Rb2K2HgP2 in R-3m, Sb substituting for P, 1 in 8 by r²SCAN => a-axis length 5.784 angstrom, cell length c 28.40 angstrom, average distance from the dopant atom to the nearest neighboring atom 2.654 angstrom, volume change per atom 2.962 %
Rh₅Al in No. 65 by r²SCAN => a-axis length 3.791 angstrom, b 11.44 angstrom, cell length c 3.789 angstrom, mass per unit volume 10.94 g cm⁻³, mean NN distance 2.680 angstrom, shortest interatomic contact 2.680 angstrom
hexagonal GdPdAl by GGA-PBEsol => a-axis length 7.039 angstrom, cell length c 4.114 angstrom, mass per unit volume 8.202 g cm⁻³, mean NN distance 2.768 angstrom, shortest interatomic contact 2.641 angstrom [experimental value: a = 7.2, c = 4.027 Å (295 K, XRD)]
ZrO₂ in No. 137, point defect Sn_{Zr}, substitution level 1/16 by r²SCAN => substitutional energy 6.04 eV
L12 PdCu₃, point defect Y_{Pd}, substitution level 1/8 by TM => density of states within about 0.4 eV of the Fermi energy 0.361 states/eV per atom
Cu3In in P63/mmc by WC => density of states within about 0.4 eV of the Fermi energy 0.313 states/eV per atom
K₆MnTe₄ in No. 186, neutral point defect V_{Te} (7-fold site), 44-atom simulation cell by GGA-PBEsol => total spin moment per cell 20 μB, largest single-site spin moment (m_max) 4.270 μB
Ga2SnBi2 in I4/mmm by GGA-PBEsol (remark: without LO-TO splitting) => top zone-centre optical mode 169 1/cm